First-principles data

According to r2SCAN meta-GGA, trigonal ZnCdTe2 (11-20) (P3m1) (11.0 Å film) has a valence band maximum below the vacuum level of 5.5 eV.
According to HSE06@PBE, orthorhombic AlGaInAs3 (010) (Imm2) (4.1 Å film) has a calculated VBM–CBM gap of 2.1 eV.
At the r2SCAN meta-GGA level, C substituting for N (site 2 of 2) in beta-Si3N4 (P63/m) (6.25% C) shows a total magnetization of the cell of 0.999 Bohr magnetons and a maximum atom-resolved spin moment of 0.392 Bohr magnetons.
At the TPSS level, the neutral nitrogen vacancy (site 2 of 6) in monoclinic SnAl6ZnN8 (Pm) (32-atom cell) shows a calculated width of the largest electronic gap close to E_F of 2.228 eV and a calculated E_LUMO − E_HOMO of 0.000 eV.
At the GGA-PBEsol level, half-Heusler FeTaSb shows a calculated smallest valence-to-conduction band gap at the same k-point of 1.502 eV.
At the HSE06@PBE level, the (100) surface of CdHgS2 (Pmn21) (8.3 Å film) shows a calculated smallest valence-to-conduction band gap at the same k-point of 2.247 eV.
According to PBE+D4, the (110) surface of rock-salt LuSe (Fm-3m) (11.9 Å film) (remark: doubtful: it includes the strain energy of another functional's geometry) has a surface energy per unit area of 1.0 J m⁻².
According to DFT-LDA, tetragonal SnSb (100) (P4/mmm) (12.4 Å film) has an electronic density of states near the Fermi level (within about 0.2 eV) of 0.657 states/eV per atom.
According to revPBE, the neutral beryllium vacancy in trigonal Mg2BeS2Se (P3m1) (24-atom cell, from the pure elements) (remark: doubtful: it includes the strain energy of another functional's geometry) has an E_form of 3.7 eV.
According to GGA-PBEsol, Sr2HfTiO6 (I4/m) (remark: doubtful) has an orientationally averaged effective hole mass (harmonic average) of 2.024 m_e.
According to GGA-PBEsol, InCu3O2 (R-3m) has a lattice parameter a of 5.703 Å, a length of lattice vector c of 9.742 Å, a ρ of 6.127 g cm⁻³, an average nearest-neighbor distance ⟨d_NN⟩ of 1.936 Å and a closest atom–atom distance of 1.836 Å.
At the PBE0 level, chalcopyrite AgAlSe2 (I-42d) shows a calculated VBM–CBM gap of 2.7 eV. In the lab, AgAlSe2 (I-42d) shows a band gap of 2.55 eV.